Computed values

Compound & Symmetry & Case & measured & Functional & Volume per atom [A^3/atom] \\
\hline
wurtzite aluminum phosphide & - & - & - & DFT-LDA & 20.1 \\
cubic NiPt & Pm$\bar{3}$m & - & - & SevenNet-0 (machine-learned potential) & 13.3 \\
orthorhombic HfTi$_{3}$CN & Amm2 & - & - & PET-OMAD-S (machine-learned potential) & 13.2 \\
defect stannite zinc indium selenide & - & - & ZnIn2Se4 (I-4): volume = 26.60 Å³/atom (diffraction) & DFT (PBE) & 28.5 \\
monoclinic NaMgBO$_{3}$ & C2/c & -0.5% uniaxial deformation along [100] & unstrained NaMgBO3 (C2/c): volume = 10.02 Å³/atom (295 K, diffraction) & CHGNet 0.3.0 (machine-learned potential) & 10.3 \\
monoclinic HfNiSi$_{4}$ & P2/c & under 6 GPa pressure & - & DFT (PBEsol) & 13.7 \\
tetragonal RbCuO & I4/mmm & I4/mmm starting geometry & volume = 22.04 Å³/atom (diffraction) & r2SCAN meta-GGA & 21.9 \\
orthorhombic MnFe$_{2}$Co$_{4}$Ni$_{5}$ & Pmmm & - & - & r2SCAN+rVV10 & 10.9 \\
Hg6SSe4Te & P3m1 & - & - & DFT (PBEsol) & 29.3 \\
HfTiB4 & P6/mmm & +3.6% uniaxial strain along [0001] & - & WC & 9.3 \\
MnNiGaSn & F-43m & - & - & PET-OMat-S (machine-learned potential) & 16.2 \\
trigonal ordered Si$_{0.5}$Ge$_{0.5}$ & P3m1 & +2% uniaxial deformation along [0001] & - & DFT (PBE) & 22.3 \\
orthorhombic ordered Sc$_{0.5}$In$_{0.25}$Al$_{0.25}$N & Pmmm & -0.75% (001) biaxial strain & - & DFT (PBEsol) & 10.8 \\
tetragonal Hf$_{2}$CoPt$_{3}$Si$_{4}$ & P$\bar{4}$m2 & - & - & DFT (PBE) & 15.4 \\
B1 lithium chloride & - & - & volume = 17.00 Å³/atom (diffraction) & r2SCAN meta-GGA & 16.5 \\
monoclinic TiNiSi$_{4}$ & P2/c & under 10 GPa pressure & - & DFT (PBEsol) & 12.2 \\